Computed values

B20 CoGe in P2_13
functional: DFT (PBE)
computed energy band gap: 0.00 eV
experimental value: band gap = 0 eV (metallic, no gap)

ZrTiN2I2 in Pmm2, under uniaxial strain of -2.4% in the [100] direction
functional: PBE+D2
computed energy band gap: 0.28 eV